Simulation summary

## GaAlPSb (Pmm2)
DFT-HSE06 results
remark: doubtful: the step to a band edge, which was taken from another method's bands, may not hold here
calculated energy band gap: 0.99 eV

## Cs₂CaSnBr₆ (P4/mmm)
optB88-vdW results
calculated energy band gap: 1.41 eV

## tin(II) oxide (SnO) (Pmn2₁), ε_biax = -3% in the (010) plane
DFT (LDA) results
calculated energy band gap: 1.14 eV
experimental value: unstrained SnO (P4/nmm): band gap = 0.7 eV

## Na₂LiAg₂F₅ (Imm2), pressure: 12 GPa
HSE06@PBE results
calculated energy band gap: 2.60 eV

## Ge₅C₃ (P-43m)
DFT (LDA) results
calculated energy band gap: 0.00 eV

## Li₃Co₂NiO₆ (C2/m)
DFT-PBEsol results
calculated energy band gap: 0.00 eV

## Pb₂HfZrO₆ (P4/mmm)
AM05 results
calculated energy band gap: 2.39 eV

## TiSiC₂ (Cm), ε_biax = -0.8% in the (001) plane
HSEsol results
calculated energy band gap: 1.68 eV